| compound | symmetry | theory | result | lab value |
|---|---|---|---|---|
| SrGdBi | I4/mmm | r2SCAN+rVV10 | elongation of the Wulff polyhedron 1; Wulff shape flatness 1.44; relative area of the most exposed facet family in the Wulff construction 48 %; area-weighted mean surface energy from the Wulff construction 0.65 J/m^2; E_form (5 nm NP) -0.719 eV per atom; Wadell sphericity of the Wulff polyhedron 0.89 | - |
| GdCuAl4 | Cmcm | DFT (r2SCAN) | ρ_calc 5.19 g/cm^3; formation energy with respect to competing phases 11 meV atom⁻¹; cohesive energy E_c 4.12 eV per atom; N(E_F) 0.26 per eV per atom | - |
| Rb3AlO3 | C2/m | an optimally tuned hybrid with spin-orbit coupling | calculated band gap 5.76 eV | - |
| caesium dithionate (Cs2S2O6) | P63mc | DFT (r2SCAN) | atomic volume 20.3 Å³ per atom | volume = 20.19 Å³/atom (diffraction) |
| (31-2) Y3Zr2N4 surface | C2/m | DFT (r2SCAN) | workfunction 2.71 eV | - |
| GaGeSe | R-3m | r2SCANh | formation energy from the elements -0.48 eV per atom | - |
| LaBiO3 | C2/c | r2SCAN+rVV10 | modulus of elasticity in shear 16 GPa; tensile modulus 44 GPa | - |
| Sr6Mg23 | Fm-3m | DFT (r2SCAN) | formation energy from the elements -0.08 eV per atom | - |